Computed values

Crystal & Space group & System & Theory & Remark & Highest phonon wavenumber at q = 0 (without LO–TO splitting) [cm⁻¹] & measured \\
\hline
Nb2RuMo & C2/m & - & HSE06 & without LO-TO splitting & 283 & - \\
GaCl2I & C2/m, no. 12 & at 1.5 GPa & HSE06+D3 & without LO-TO splitting & 420 & - \\
La2CaSe3 & P-3m1, no. 164 & - & PBEsol & without LO-TO splitting & 197 & - \\
MoNa2OBr5 & I4mm, no. 107 & - & r2SCAN & not the ground state; doubtful: it relaxed to a cell whose proportions differ from the given one's by over 8%; without LO-TO splitting & 988 & - \\
CaB2SnO6 & R-3c, no. 167 & - & MACE-MPA-0 (machine-learned potential) & without LO-TO splitting & 1187 & - \\
PbNa2GeSe4 & Cm, no. 8 & (010) in-plane biaxial strain of +0.75% & r2SCAN & without LO-TO splitting & 271 & - \\
SnZnAu2Te4 & I-42m, no. 121 & - & PBEsol & without LO-TO splitting & 180 & - \\
alpha-V2O5 & Pmmn & +4.5% uniaxial strain along [010] & PBEsol & without LO-TO splitting & 999 & unstrained V2O5 (layered V2O5 (PDF 41-1426), Pmmn): highest zone-centre phonon = 996 cm⁻¹ (powder, operando Raman spectroscopy) \\
Cs2Sb2STe2Se & P1, no. 1 & at the lattice parameters of Rb2Sb2STe2Se & PBEsol & without LO-TO splitting & 339 & - \\
MoWGeSi3 & Cm, no. 8 & - & PBEsol & without LO-TO splitting & 420 & - \\
Al2Ga5SbAs6 & R3m, no. 160 & under uniaxial strain of +3% in the [11-20] direction & MACE-MPA-0 (machine-learned potential) & without LO-TO splitting & 329 & - \\
Al3In2P2Sb3 & R3m, no. 160 & at the lattice parameters of In2Al3As2Sb3 & PBEsol & without LO-TO splitting & 397 & - \\
NaIn3 & I4/mmm & - & PBEsol & without LO-TO splitting & 171 & - \\
Ta2Ni4Al3Ga3 & I4/mmm & on the lattice of V2Ni4Al3Ga3 & r2SCAN & without LO-TO splitting & 365 & - \\
NiAuBi3 & P21/m & +2.25% shear strain between [010] and [001] & r2SCAN & without LO-TO splitting & 204 & - \\
Ti3Te2Se & R32, no. 155 & at the lattice parameters of Zr3Te2Se & HSE06 & without LO-TO splitting & 225 & - \\
Na5CuO4 & C2/m & - & PBEsol & without LO-TO splitting & 517 & - \\
HfMg4GeO8 & F-43m, no. 216 & - & PBEsol & without LO-TO splitting & 807 & - \\
Ag2CuZr & I-4m2, no. 119 & - & PET-OMAD-S (machine-learned potential) & without LO-TO splitting & 194 & - \\
Al2CuMn & P4/mmm, no. 123 & - & PET-OMat-S (machine-learned potential) & doubtful: it relaxed to a cell whose proportions differ from the given one's by over 8%; without LO-TO splitting & 362 & - \\
SnZn3Se4 & R3m & - & r2SCAN & without LO-TO splitting & 220 & - \\
Zn4MgSe5 & I-4m2, no. 119 & - & r2SCAN & without LO-TO splitting & 338 & - \\
TiPd2Sn & I4/mmm & - & PBEsol & without LO-TO splitting & 204 & - \\
SbTe & I4/mmm, no. 139 & - & HSE06 & without LO-TO splitting & 151 & - \\
IrCo2Si3 & P4/mmm, no. 123 & at the lattice parameters of Ru2IrSi3 & PBEsol & without LO-TO splitting & 350 & - \\
CoMnLa2Si6 & Amm2, no. 38 & - & r2SCAN & without LO-TO splitting & 389 & - \\
TiHfGe2C4 & P3m1, no. 156 & - & HSE06 & without LO-TO splitting & 775 & - \\
Ca4S3Se & Pm-3m, no. 221 & - & PBEsol & without LO-TO splitting & 237 & - \\
AlB2N3 & Cm, no. 8 & - & r²SCAN+rVV10 & without LO-TO splitting & 1319 & - \\
TaLi3S4 & P-43m, no. 215 & - & PET-MAD-S 1.6 (machine-learned potential) & without LO-TO splitting & 450 & - \\
SnSrNa2Cl6 & R3, no. 146 & - & PET-OMAD-S (machine-learned potential) & without LO-TO splitting & 218 & - \\
OsV2 & P-3m1, no. 164 & - & SevenNet-l3i5 (machine-learned potential) & without LO-TO splitting & 234 & - \\